Calculated properties

According to LDA, a sheet of alpha-GeSe (space group Pnma) (2 layers) has a conduction band minimum below the vacuum level of 3.71 eV. Measurements on GeSe (Pnma) find an electron affinity of 4.27 eV (ionisation energy less the band gap).
According to HSE06@PBE, the (11-20) surface of CaBe2CS (space group P3m1) (6.9 Å film) has a conduction band minimum below the vacuum level of 1.31 eV.
According to GGA-PBE, the (100) surface of CdZn2Te3 (space group I-4m2) (8.8 Å film) has a conduction band minimum below the vacuum level of 3.45 eV.
At the r²SCAN level, a 2D sheet of ε-InSe (thickness of 2 layers) shows a conduction band minimum below the vacuum level of 4.48 eV. In experiments on InSe (layered, R3m), the electron affinity is 4.45 eV (few layers).